First-principles data

At the DFT-r2SCAN level, ScBi2GaO6 (R-3) (-3% biaxial strain in the (0001) plane, other dimensions held) shows an electron band mass of 0.43 m₀.

At the DFT-PBE level, B3 Ba1 Li1 S6 (Cc) (under biaxial strain of +1% in the (001) plane) shows a lattice parameter a of 15.36 Å, a unit-cell parameter b of 8.992 Å, a lattice constant c of 8.459 Å, a ρ of 2.385 g/cc, a mean nearest-neighbour distance of 1.992 Å and a shortest B–X distance (X in the first shell) of 1.783 Å. Experiment gives B3 Ba1 Li1 S6 (Cc) a = 15.116, b = 8.824, c = 8.179 Å (diffraction, on the paper's own axes).

According to DFT-PBE, Al2 Co1 Ni8 Ta1 (P4/mmm) has a lattice parameter a of 3.586 Å and a lattice constant c of 10.79 Å.

At the GLLB-SC level, aphthitalite (K3NaS2O8) (pressure: 5 GPa) shows a computed band gap of 10.56 eV.

According to PBE+D3(BJ), Mo2 S1 Se2 Te1 (P3m1) (-0.75% [0001] uniaxial strain) has a computed lowest direct band-gap energy E_dir of 0.821 eV.

At the DFT-PBE level, VAlO3 (R3c) (spins ferromagnetic) shows a lattice parameter a of 4.941 Å, a lattice constant c of 13.44 Å, a ρ of 4.416 g/cc and a mean nearest-neighbour distance of 1.898 Å.

According to DFT-PBEsol, O6 Sc2 Sr1 Zr1 (Pmc21) has a ρ of 5.033 g/cc, a mean nearest-neighbour distance of 2.096 Å, a lattice parameter a of 8.067 Å, a unit-cell parameter b of 5.332 Å, a lattice constant c of 5.595 Å and an average nearest-neighbor distance at the 6-coordinate Zr site of 2.207 Å.

At the rigid-ion Morse (force field) level, ordered Sn0.25Si0.75O2 (P3) shows a cell volume per atom of 18.5 Å³ per atom.